* AgSnSb in P3m1: PBEsol calculated band gap 0.00 eV
* Au$_2$CuPSe$_4$ in I$\bar{4}$, No. 82: PBEsol calculated band gap 0.00 eV
* Hg$_3$ZnSe$_2$Te$_2$ in Amm2, No. 38: HISS calculated band gap 0.58 eV
* AuAs in P$\bar{3}$m1, No. 164: HSE12s calculated band gap 0.00 eV
* BaSrAgBi in F$\bar{4}$3m, No. 216, ε$_{biax}$ = +4.5% in the (111) plane: GW (G₀W₀@r2SCAN) calculated band gap 0.42 eV
* trigonal BaSi$_2$ in P$\bar{3}$m1, No. 164, ε$_{biax}$ = -2.25% in the (11$\bar{2}$0) plane: r2SCAN+SOC calculated band gap 0.00 eV; vs lab value: unstrained BaSi2 (Pnma): band gap 1.24 eV (diffuse reflectance)
* IrCuZn$_4$ in P4/mmm, No. 123: vdW-DF-cx calculated band gap 0.00 eV
* BaMnGe in P4/nmm, at 2 GPa: PBEsol calculated band gap 0.00 eV
* Pb$_2$Ge$_3$ in R3m, No. 160, lattice fixed to that of Sn$_2$Ge$_3$: LDA calculated band gap 0.00 eV
* alpha-PbO, under biaxial strain of +3% in the (110) plane, other dimensions fixed: LDA calculated band gap 1.43 eV; vs lab value: unstrained PbO (tetragonal alpha-PbO, P4/nmm): band gap 1.9 eV (optical measurement)
* TaRh$_2$B$_4$ in Immm, No. 71: LAK calculated band gap 0.00 eV
* Zn$_5$Se$_3$STe in Cm, No. 8, ε$_{biax}$ = +1% in the (001) plane: HSE06 calculated band gap 2.01 eV
* TiMoGeC3 in P3m1, -0.8% biaxial strain in the (0001) plane: HSE06 calculated band gap 0.00 eV
* Sn$_6$Si$_3$Ge in R3m, No. 160, external pressure of 6 GPa: optB86b-vdW calculated band gap 0.00 eV
* CsK$_2$Bi in Fm$\bar{3}$m, No. 225, lattice fixed to that of CsK$_2$Sb: DD-RSH-CAM calculated band gap 1.13 eV
* ScInSe$_3$ in P2$_1$/m, No. 11: HSE06 calculated band gap 1.99 eV